Compound, Space group, System, Theory, Remark, Result, experimental value
Ru2Co, No. 187, "(11-20) facet, 4.0 Å thick film", PBEsol+DMFT, -, maximum PM-phase persistent d-shell moment 1.277 μB; highest instantaneous on-site magnetic moment of the d electrons 1.797 μB; quasiparticle mass renormalisation 2.559, -
Hf3Mn2Fe, No. 123, -, DFT (PBEsol), -, lowest ω_opt(Γ) (< 0 if imaginary) 68.92 cm⁻¹, -
ScZr5Ru4, No. 123, "tantalum-on-zirconium substitution (Ta(Zr)) (site 3 of 3), substitution level 1/20", DFT (PBEsol), -, mean density of states in a window of roughly ±0.4 eV centred on E_F 0.789 states/eV per atom, -
ordered Cd0.125Hg0.125Zn0.75Se, No. 8, -, DFT (r2SCAN), -, atomic volume 24 Å³/atom, -
LaZrN2, R-3m, "Mo substituting for Zr, 1 in 7", DFT (r2SCAN), -, substitution energy 3.7 eV, -
Ga2V2O7, C2/m, "(010) surface, 12.8 Å film", PET-OMat-S (machine-learned potential), -, surface energy γ 0.8 J/m², -
Zr3S5Te, No. 157, -, DFT (LDA), -, effective mass of electrons 0.60 mₑ, -
MgTi2Pd9, No. 123, "neutral palladium vacancy (V(Pd)) (site 3 of 4), 48-atom supercell, referenced to the pure elements", hybrid DFT (HSE06), doubtful: it includes the strain energy of another functional's geometry, defect formation enthalpy ΔH_f 2.0 eV, -
Hf2CoAl8, No. 123, "zirconium-on-hafnium substitution (Zr(Hf)), substitution level 1/8", DFT (LDA), doubtful: it includes the strain energy of another functional's geometry, substitution energy -0.4 eV, -
RuTlTeO6, P312, "neutral O interstitial, 27-atom cell, from the pure elements", DFT (r2SCAN), doubtful: it includes the strain energy of another functional's geometry, defect formation enthalpy ΔH_f 1.7 eV, -
TiPtS2Se2, No. 6, "neutral selenium-on-platinum antisite (Se(Pt)), 24-atom supercell, referenced to the pure elements", DFT (LDA), doubtful: it includes the strain energy of another functional's geometry, defect formation enthalpy ΔH_f 1.7 eV, -
H4NI, No. 129, -, DFT (LDA), -, bulk modulus B_0 17 GPa, "H4NI (8-coordinate, Pm-3m): bulk modulus = 18.8 GPa (8-coordinate polymorph)"
Pt2Ni3Cu5, P-6m2, "Au substituting for Pt, 25% Au", DFT (PBEsol), -, lattice constant a 2.600 Å; unit-cell parameter c 20.78 Å; average distance from the impurity site to the 12 nearest atoms 2.676 Å; ΔV_atom/V_atom 0.900 %, -
Sr3CaAl8, Cm, "neutral Sr vacancy (next to 12 Al, 3 Ca and 1 Sr), 36-atom cell", DFT (LDA), -, mean density of states in a window of roughly ±0.4 eV centred on E_F 0.516 states/eV per atom, -
V3Mo3Si2, No. 155, -, hybrid DFT (HSE06), -, mean density of states in a window of roughly ±0.4 eV centred on E_F 0.320 states/eV per atom, -
MgO2, Pa-3, "Ag substituting for Mg, 1 in 16", DFT (LDA), -, calculated largest energy gap near the Fermi level 2.426 eV; calculated HOMO-LUMO energy gap ΔE_HL 0.000 eV, "MgO2 (Pa-3): optical gap = 4.41 eV (nanostructure, UV-Vis absorption)"